Computed values

HSE06 run on AgBiS2 (silver bismuth sulfide) (space group P-3m1) finished: theoretical bandgap energy = 1.33 eV [measured: AgBiS2 (phase not stated): band gap = 0.9 eV (reflectivity)]
r2SCAN+U+rVV10 run on VI3 (space group P63/mcm) (remark: the magnetic order is undecided) finished: largest local moment = 2.01 μB, saturation magnetisation μ_0M_s = 0.00 T, energy by which FM order is favored over the best competing order = -1 meV per magnetic atom [measured: VI3 (R-3): saturation moment per atom = 0.3 μB (magnetization)]
HSEsol run on CsTl2Cl6 (space group Fd-3m) finished: magnetization M = 0.00 μ_B/atom
r2SCAN+D4 run on LaTeI (space group R-3m) finished: magnetization M = 0.00 μ_B/atom
r2SCAN run on CsBF4 (cesium tetrafluoroborate) (space group I41/amd) finished: heat of formation = -3.25 eV atom⁻¹ [measured: CsBF4 (Pnma): formation enthalpy = -1887.8 kJ/mol, or -3.261 eV/atom (298 K)]
r2SCAN run on MgMn2Ge2 (space group I4/mmm) finished: heat of formation = -0.14 eV atom⁻¹
PBE run on TmNiSi (space group Pnma) finished: ρ = 8.56 g/cm³, decomposition energy (negative if stable) = -50 meV atom⁻¹, density of states at the Fermi energy = 0.56 per eV per atom
HSE06 run on Hg3TeI2 (space group P1) finished: theoretical bandgap energy = 1.59 eV